First-principles data

HSEsol run on Mg₃Au₂Cu (Cmmm) finished: average volume per atom = 16.6 Å³ per atom
WC run on L12 Pt₃Pb finished: average volume per atom = 17.2 Å³ per atom; vs experiment: volume 16.71 Å³/atom (diffraction)
r²SCAN+rVV10 run on Co₄Mn₃Fe (Im-3m) finished: average volume per atom = 11.4 Å³ per atom
r2SCAN run on Ba₂SrAu₃O₆ (C2/m) finished: average volume per atom = 22.1 Å³ per atom
OFR2 run on MgScInSi (Pmmm) finished: average volume per atom = 19.2 Å³ per atom
r2SCAN run on Ta₃IrGa₅ (P-62m) finished: average volume per atom = 15.7 Å³ per atom
r2SCAN run on ordered Sn₀.₅Ge₀.₅ (P6₃mc) finished: average volume per atom = 28.7 Å³ per atom
PET-OMat-S+D3(BJ) (machine-learned potential) run on P (R-3m), at 6 GPa finished: average volume per atom = 16.7 Å³ per atom; vs experiment: P (Cmce) at ambient pressure: volume 19.03 Å³/atom (293 K, diffraction)